Simulation summary

Calculations on F<sub>6</sub>InVZn (P312) (collinear AFM, moments changing sign from one (10-10) plane to the next) with r2SCAN yield a density of 3.967 g/cm³ and a mean distance to the nearest neighbour of 2.049 Å.

With PET-OMat-S (machine-learned potential), we obtain for AlGa<sub>2</sub>N<sub>3</sub> (P3m1) ((0001) in-plane biaxial strain of -1%) an energy relative to the unstrained cell of 3.032 meV/atom and a mean in-plane stress, positive in tension of -4.360 GPa.

With PBEsol, we obtain for ordered Zr<sub>0.5</sub>Ti<sub>0.5</sub>NiSi (P-4m2) an elastic constant C33 of 285.6 GPa, an elastic constant C44 of 90.96 GPa, a Poisson's ratio (Hill average) of 0.262, a longitudinal speed of sound in a polycrystal of 7.053 km/s, a transverse speed of sound in a polycrystal of 4.005 km/s and an elastic Debye temperature of 537.6 K.

Calculations on C<sub>6</sub>NbSi<sub>5</sub> (P-4m2) with PET-MAD-S 1.6 (machine-learned potential) yield a lowest optical phonon at the zone centre (negative if imaginary) of 126.1 cm⁻¹.

Calculations on ordered CdSe<sub>0.125</sub>Te<sub>0.875</sub> (Pmm2) with LDA (remark: doubtful: it includes the strain energy of another functional's geometry) yield a formation energy of -0.35 eV per atom.

As measured, unstrained C5FeO5 (C2/c) has a volume of 16.01 Å³/atom (diffraction). Calculations on C5FeO5 (C2/c) (-2% biaxial strain in the (001) plane) with PET-OMat-S+D3(BJ) (machine-learned potential) yield a volume of 15.4 Å³ per atom.

Calculations on CaGe<sub>2</sub>O<sub>7</sub>Ti (C2) ((001) in-plane biaxial strain of -1%) with rigid-ion Morse (force field) yield a volume of 12.5 Å³ per atom.

In the lab, Al2O5Si (P-1) shows a volume of 9.17 Å³/atom (diffraction). Calculations on kyanite (Al<sub>2</sub>O<sub>5</sub>Si) (P-1) with HSE06 yield a volume of 9.2 Å³ per atom.

With r2SCAN, we obtain for hexagonal delafossite CuO<sub>2</sub>Sc (under uniaxial strain of +1.5% in the [0001] direction, other dimensions fixed) an energy relative to the unstrained cell of 3.225 meV/atom and a uniaxial stress, positive in tension of 5.691 GPa.

With r2SCAN+rVV10, we obtain for Cu<sub>2</sub>Ni<sub>3</sub>Pt (P-3m1) a volume of 11.6 Å³ per atom.

Calculations on LuNi4Ga2Al (R-3m) with MS-PBEl (remark: doubtful: it includes the strain energy of another functional's geometry) yield a formation energy of -0.52 eV per atom.

Calculations on HfKO<sub>6</sub>TiY (F-43m) (at a pressure of 8 GPa) with QSGW yield a theoretical smallest direct gap of 4.973 eV.